| Formula | Symmetry | Case | Theory | Result | experiment |
|---|---|---|---|---|---|
| beta-cobalt | - | - | revPBE | density of states within about 0.2 eV of the Fermi level 1.194 states/eV per atom; mean Fermi velocity 3.692 10⁵ m/s; spin polarisation near the Fermi level -73.70 %; shear modulus (Hill average) 96.49 GPa; Young's modulus (Hill average) 249.0 GPa; elastic constant C11 273.2 GPa | Young's modulus = 199.7 GPa (β (fcc), 298 K), C11 = 225 GPa (298 K); Co (P63/mmc): shear modulus = 80 GPa (298 K) |
| TaVO4 | Cmmm | fixed TaNbO4 cell | r2SCAN | density of states within about 0.2 eV of the Fermi level 0.250 states/eV per atom; spin polarisation near the Fermi level 96.00 %; largest spin moment on one atom 1.849 μB | - |
| InGa4As2Sb3 | R3m | +3% biaxial strain in the (0001) plane, other dimensions held | PBE+D3 | density of states within about 0.2 eV of the Fermi level 0.037 states/eV per atom | - |
| GePb3C3Sn | Pm | -1% biaxial strain in the (100) plane | PBE | density of states within about 0.2 eV of the Fermi level 0.202 states/eV per atom; energy relative to the unstrained cell 1.969 meV/atom; mean in-plane stress, positive in tension -1.439 GPa | - |
| Ti4NbN5 | R-3m | -0.75% uniaxial strain along [11-20] | PBE | density of states within about 0.2 eV of the Fermi level 0.407 states/eV per atom; energy relative to the unstrained cell 0.710 meV/atom; uniaxial stress, positive in tension -3.090 GPa | - |
| WC-type niobium mononitride | P-6m2 | -0.8% biaxial strain parallel to (10-10) | LDA | density of states within about 0.2 eV of the Fermi level 0.124 states/eV per atom | - |
| K2PbClF6 | Fm-3m | - | PBEsol | density of states within about 0.2 eV of the Fermi level 0.807 states/eV per atom | - |
| TaNb3Se6 | Pm | +1% biaxial strain parallel to (001) | PBE | density of states within about 0.2 eV of the Fermi level 0.497 states/eV per atom; energy relative to the unstrained cell 1.612 meV/atom; mean in-plane stress, positive in tension 1.125 GPa | - |
| Zr2TiNiSi4 | Pm | -2% biaxial strain parallel to (010) | PBE | density of states within about 0.2 eV of the Fermi level 0.526 states/eV per atom | - |
| L12 Mg3Sn | - | - | PBE | density of states within about 0.2 eV of the Fermi level 0.396 states/eV per atom; shear modulus (Hill average) 25.46 GPa; Young's modulus (Hill average) 64.37 GPa; elastic constant C11 81.65 GPa; elastic constant C12 27.38 GPa; elastic constant C44 24.40 GPa | - |
| TlVCSn | P3m1 | - | PBEsol | density of states within about 0.2 eV of the Fermi level 0.631 states/eV per atom; mean Fermi velocity 2.464 10⁵ m/s | - |
| InAgO | P4/mmm | - | WC | density of states within about 0.2 eV of the Fermi level 0.223 states/eV per atom; mean Fermi velocity 5.603 10⁵ m/s | - |